First-principles data

Formula  Space group  System  Theory  Volume [Å³ per atom]  experiment
BaSrLaGaO5  Ima2  no spin  r2SCAN  15.8  -
CsAg(OH)₂  C2  -  r2SCAN  17.2  -
BaPd₂P₂  I4/mmm  -  r²SCAN+rVV10  18.7  -
Hg₂GeTe₃  Cmc2₁  -  vdW-DF-cx  31.6  -
WFeP₂  P6₃/mmc  -  r2SCAN  13.4  -
Li₂In₃  C2/m  -  r2SCAN  21.3  -
Ag₁₃OsO₆  Fm3̄c  -  r2SCAN  14.4  volume 14.28 Å³/atom (diffraction)
Y₃Ir  Pnma  -  r2SCAN  27.2  -
Hf₂N₂S  P6₃/mmc  -  r2SCAN  14.2  -
AgO  Cccm  -  r2SCAN  13.2  AgO (C2/c): volume 13.33 Å³/atom (diffraction)
CoSi  P6/mmm  -  r2SCAN  12.2  -
Ba₃CaTi₄O₁₂  Cm  -  r2SCAN  12.7  -